MgPb3Se2Te2 (Cmmm) by HSE06 → absorption edge at α = 10 μm⁻¹ 1.961 eV, 589 nm reflectivity 47.90 %, 589 nm refractive index 5.360, optical extinction coefficient at a wavelength of 589 nm 0.835, 193 nm refractive index 1.282, optical extinction coefficient at a wavelength of 193 nm 1.444
TiPtS4 (I4_1md) by r2SCAN → density of states N(E) averaged over approximately EF ± 0.4 eV 0.450 states/eV per atom
Cs2KTiF6 (Fm-3m), -2.25% biaxial strain in the (111) plane by r2SCAN → atomic volume 18.4 Å³/atom; vs measured: unstrained Cs2KTiF6 (Fm-3m): volume = 18.93 Å³/atom (diffraction)
CoAu3 (Pm-3m), on the lattice of CoPt3 by PET-OMat-S (machine-learned potential) → B0 242 GPa
LiAgSn2Te2F2 (P-4m2) by r2SCAN → atomic volume 21.5 Å³/atom
Si5S6 (C2/m), +1.6% uniaxial strain along [100], other dimensions held by HSE06 → calculated band gap 0.00 eV
Ba4Co (Pm-3m) by HISS → density of states N(E) averaged over approximately EF ± 0.2 eV 0.734 states/eV per atom, VRH shear modulus G 9.06 GPa, VRH-averaged elastic modulus E 22.23 GPa, elastic stiffness constant C11 22.40 GPa, elastic stiffness constant C12 9.15 GPa, elastic stiffness constant C44 11.17 GPa
Hf2CN (P4/mmm) by revTPSS (remark: doubtful: it includes the strain energy of another functional's geometry) → configurational energy (Pmm2 ordering taken as zero) -1.169 meV per atom
KNaTa2O6 (Amm2), at 2.5 GPa by PET-OMat-S (machine-learned potential) → atomic volume 12.7 Å³/atom
Bi2O2Te (I4/mmm) by HSE06 → calculated direct band gap 1.722 eV
In2SbSe (R-3m) by PBEsol → atomic volume 25.9 Å³/atom
ZrPt7 (I4/mmm) by MACE-MPA-0 (machine-learned potential) (remark: without LO-TO splitting) → top zone-centre optical mode 192 cm⁻¹